Computed values

cubic K3Sb by WC => volume per atom 36.6 Å3/atom; vs lab value: volume = 38.29 Å³/atom (diffraction)
Mg3NF3 (space group Pm-3m), +2.4% biaxial strain in the (111) plane by PET-OMAD-S (machine-learned potential) (remark: without LO-TO splitting) => highest Γ-point phonon frequency 570 cm^-1
GaAl3N4 (space group I-42m) by DFT-PBEsol => volume per atom 10.7 Å3/atom
TiP-type ZrAs (space group P63/mmc), at 16 GPa by r2SCAN+SOC => DOS within ~0.2 eV of EF 0.265 states/eV per atom
LaInGe (space group P63/mmc) by PET-OMAD-S (machine-learned potential) => volume per atom 25.9 Å3/atom
NiRu (space group P4/mmm) by PET-OMAD-S (machine-learned potential) => bulk elastic modulus 273 GPa
BaAl4 (space group I4/mmm) by MACE-MPA-0 (machine-learned potential) => volume per atom 23.7 Å3/atom
ScInAlN3 (space group P3m1) by DFT-PBE => electron band mass 0.52 m_e